| crystal | space group | case | method | calculated band gap E_g [eV] | experimental value |
|---|---|---|---|---|---|
| SiSe2 | Pa-3, #205 | - | HSE06 hybrid DFT | 0.00 | SiSe2 (phase not stated): band gap 2.4 eV |
| CsRb3K2As2 | P3m1 | -1% uniaxial strain along [0001] | r2SCAN meta-GGA | 0.34 | - |
| LaRhGa6 | P4/mmm | - | optB88-vdW | 0.00 | - |
| CdTa2O6 | Imm2, #44 | - | r2SCAN meta-GGA | 3.20 | - |
| tetragonal scheelite BiVO4 | I41/a | +2% uniaxial strain along [001], other dimensions held | RS-DDH | 3.46 | - |
| Ba2Ag6SnPb | Amm2, #38 | - | r2SCAN meta-GGA | 0.00 | - |
| PTaO4 | Amm2, #38 | - | r²SCAN+D3(BJ)-ATM | 1.69 | - |
| MoNi4 | I4/m | -3% biaxial strain in the (001) plane | HSE06 hybrid DFT | 0.00 | unstrained MoNi4 (I4/m): band gap 0 eV (metallic, no gap) |
| Sr2Ag2AsPO8 | Amm2 | -2% uniaxial strain along [010] | HSE06 hybrid DFT | 3.35 | - |
| AuBSe2 | I-42d | - | HSE03 | 1.37 | - |
| K2YBiS4 | P2/m | +0.75% uniaxial strain along [100] | HISS+SOC | 2.52 | - |
| MoSiSb | P4/nmm, #129 | - | HSE06 hybrid DFT | 0.00 | - |